trigonal Sr₃CaAl₈ (P3m1, trigonal), Pb_Al (site 1 of 4), 1 in 24 by DFT-r2SCAN → electronic density of states near the Fermi level (within about 0.4 eV) 0.458 states/eV per atom
Hf3TaNi2 (Fmm2) by DFT-r2SCAN → a 5.095 Å, b-axis length 9.023 Å, lattice constant c 8.877 Å
tetragonal Zr₄NiZn₃ (P4/mmm, tetragonal), (110) facet, 4.6 Å film by DFT-HSE06 → theoretical band gap 0.00 eV
tetragonal Mn₂FePdCoNi (I4mm, tetragonal) by r²SCAN+rVV10 → electronic density of states near the Fermi level (within about 0.4 eV) 0.549 states/eV per atom, spin polarization near the Fermi level -48.11 %, largest atomic spin magnetic moment 3.892 μB
tetragonal Bi₂O₂Se (bismuth oxyselenide) (I4/mmm, tetragonal), Co_Bi, 1 in 10 by GW (G0W0 from r²SCAN) → theoretical maximum gap around the Fermi energy 1.273 eV, theoretical electronic gap between occupied and empty levels 1.273 eV
InAl3P2Sb2 (R3m), (11-20) surface, 8.4 Å film by DFT-PBEsol → VBM depth below vacuum 5.15 eV
trigonal BaInSnH (P3m1, trigonal) by r²SCAN0 → theoretical band gap 1.64 eV
H-type La2Si2O7 (P-1), neutral Si vacancy (site 1 of 4), 44-atom cell, from the pure elements by DFT-r2SCAN → formation energy 12.01 eV
tetragonal MgSc₅Pt₄ (P4/mmm, tetragonal), (101) facet, 9.8 Å film by DFT-PBEsol → surface energy γ 1.73 J/m^2
orthorhombic Mg₂PtPd (Cmmm, orthorhombic), Au_Pt, 1 in 8 by DFT-r2SCAN → a 6.053 Å, b-axis length 6.886 Å, lattice constant c 3.003 Å, avg. dopant–NN distance (12 neighbors) 2.857 Å, relative change in volume per atom 0.784 %
cubic VZn₇ (Fm3̄m, cubic) by DFT-PBEsol → electronic density of states near the Fermi level (within about 0.4 eV) 0.446 states/eV per atom
orthorhombic MgNb₂S₄ (Pnnm, orthorhombic), (100) facet, 11.5 Å film by DFT-HSE06 (remark: doubtful: the run may have ended in a false, metastable or unconverged electronic or spin state) → E_vac − E_CBM 4.57 eV
tetragonal ZrNbGa (I4/mmm, tetragonal) by v2-sregTM → electronic density of states near the Fermi level (within about 0.2 eV) 0.838 states/eV per atom
NaLi2TeF (P4/mmm) by WC → Debye temperature Θ_D from the average sound velocity 366.0 K
trigonal Mg₂CdZnSe₄ (P3m1, trigonal) by DFT-PBEsol → lowest ω_opt(Γ) (< 0 if imaginary) 33.60 cm-1
CdHgTe2 (P3m1) by DFT-HSE06 → theoretical maximum gap around the Fermi energy 0.560 eV, theoretical electronic gap between occupied and empty levels 0.560 eV
zinc-blende boron phosphide by DFT-HSE06 → a 13.57 Å; vs experiment: a = 4.534 Å (zinc blende, single crystal, X-ray diffraction)
Sc3InAl4N8 (Cm), neutral Al vacancy (site 2 of 4), 32-atom cell, from the pure elements by r²SCAN+rVV10 (remark: doubtful: it includes the strain energy of another functional's geometry) → formation energy 8.17 eV
Mg2Ga (P-62m), (10-10) surface, 4.7 Å film by PBEsol+D3(BJ) (remark: doubtful: it includes the strain energy of another functional's geometry) → surface energy γ 1.12 J/m^2
La3Pt4Ge4 (Immm), neutral La interstitial, 33-atom cell, from the pure elements by DFT-PBEsol → formation energy 2.70 eV
tetragonal TiV₂Cr (P4/mmm, tetragonal), neutral Hᵢ, 32-atom cell, from the pure elements by SOGGA11 (remark: doubtful: it includes the strain energy of another functional's geometry) → formation energy -0.38 eV
Au2In2BiSb (P-4m2), Sn substituting for In (site 1 of 2), 12.5% Sn by r²SCAN+rVV10 → electronic density of states near the Fermi level (within about 0.4 eV) 0.389 states/eV per atom
cubic CaCuBi (F4̄3m, cubic), (110) facet, 4.7 Å film by DFT-HSE06 → theoretical lowest direct bandgap 0.269 eV
orthorhombic Hf₃Zr₂MnGaSb₂ (Amm2, orthorhombic) by vdW-DF2 → magnetic moment per atom 0.35 μB per atom
rhombohedral Fe₃Ga₂ (R3̄m, rhombohedral), (112̄0) facet, 4.0 Å film by HSE12 (remark: doubtful: it includes the strain energy of another functional's geometry) → surface energy γ 1.16 J/m^2
tetragonal Ag₃SiTe₄ (I4̄2m, tetragonal) by MACE-MPA-0 (machine-learned potential) → enthalpy of formation -0.11 eV atom⁻¹
trigonal CsRbZn₂P₂ (P3̄m1, trigonal) by DFT-PBEsol → incompressibility 39 GPa
monoclinic Au₈Ag₂InSn (C2/m, monoclinic) by WC (remark: doubtful: it includes the strain energy of another functional's geometry) → enthalpy of formation -0.09 eV atom⁻¹
CrB-type yttrium monosilicide, Sc_Y, 1 in 16 by DFT-PBEsol → electronic density of states near the Fermi level (within about 0.4 eV) 0.543 states/eV per atom
YNiP2 (I-4m2), As substituting for P, 1 in 18 by r²SCAN+SOC (remark: doubtful: it includes the strain energy of another functional's geometry) → substitution energy E_sub 0.41 eV
monoclinic MoVPt₂Se₈ (P2, monoclinic), neutral Vac_Se (site 2 of 4), 24-atom cell, from the pure elements by rVV10 → formation energy 0.97 eV
orthorhombic RuB₂ (ruthenium diboride) (Pmmn, orthorhombic) by BLYP → electronic density of states near the Fermi level (within about 0.2 eV) 0.213 states/eV per atom